DFT results

According to PBE0, S substituting for O (site 2 of 3) in Sr2MnGe2O7 in P-421m (1 in 28) has a theoretical width of the largest electronic gap close to EF of 3.994 eV, a theoretical gap between the highest occupied and lowest unoccupied levels of 3.994 eV, a net spin magnetization integrated over the cell of 20 Bohr magnetons and a largest atomic spin magnetic moment of 4.256 Bohr magnetons. In the lab, undoped Sr2MnGe2O7 (P-421m) shows a band gap of 3.5 eV (powder, diffuse reflectance).